{"compound": "trigonal Ga2CdPt2", "space_group": "P-3m1", "method": "GGA-PBEsol", "volume [Å^3/atom]": 17.4}
{"compound": "Be2CdZnTe4", "space_group": "P3m1", "method": "GGA-PBEsol", "volume [Å^3/atom]": 26.4}
{"compound": "tetragonal CsFrAt2", "space_group": "P4/mmm", "method": "r2SCAN+rVV10+SOC", "volume [Å^3/atom]": 51.4}
{"compound": "stannite SnCdAg2S4", "method": "DFT-LDA", "volume [Å^3/atom]": 23.2}
{"compound": "rock-salt CdS", "system": "uniaxial [110] strain of +0.5%", "method": "GGA-PBEsol", "volume [Å^3/atom]": 19.8, "expt.": "unstrained CdS (F-43m): volume = 24.81 Å³/atom (diffraction)"}
{"compound": "monoclinic ZrHf3Se8", "space_group": "C2/m", "method": "PET-OMAD-S+D3(BJ) (machine-learned potential)", "volume [Å^3/atom]": 23.3}
{"compound": "Ga3PN2", "space_group": "Cmc21", "method": "GGA-PBEsol", "volume [Å^3/atom]": 13.8}
{"compound": "TiRh2NiB", "space_group": "P4/mmm", "method": "DFT-LDA", "volume [Å^3/atom]": 12.1}